Within HSE06 hybrid DFT, K2BiF7 [P21/c] is found to have a mean atomic volume of 17 A^3/atom. cubic SrPtTe [P213] was studied in r2SCAN+rVV10, where its mean atomic volume equals 28 A^3/atom. Within r2SCAN+rVV10, monoclinic CsTaS3 [P21] is found to have a mean atomic volume of 28 A^3/atom. orthorhombic CuGa3P2S2 [Pmc21] was studied in HSE06 hybrid DFT, where its mean atomic volume equals 20 A^3/atom. CuNO3 [R-3c] was studied in r2SCAN meta-GGA, where its mean atomic volume equals 10 A^3/atom. Within r2SCAN meta-GGA, rhombohedral TlInS2 [R-3m] is found to have a mean atomic volume of 24 A^3/atom. Experimentally, it has a volume of 23.39 Å³/atom (diffraction). orthorhombic Zr3N2 [Fddd] was studied in r2SCAN meta-GGA, where its mean atomic volume equals 15 A^3/atom. Within r2SCAN meta-GGA, cubic LaBi3O6 [Ia-3] is found to have a mean atomic volume of 17 A^3/atom. tetragonal TaV2Si [P42/mmc] was studied in r2SCAN meta-GGA, where its mean atomic volume equals 14 A^3/atom. orthorhombic Ba2HoInTe5 [Cmc21] was studied in r2SCAN+rVV10, where its mean atomic volume equals 36 A^3/atom. trigonal HgHfSe2 [P-3m1] was studied in r2SCAN+rVV10, where its mean atomic volume equals 28 A^3/atom. rhombohedral TlAl3(BO3)4 [R32] was studied in r2SCAN+rVV10, where its mean atomic volume equals 9 A^3/atom.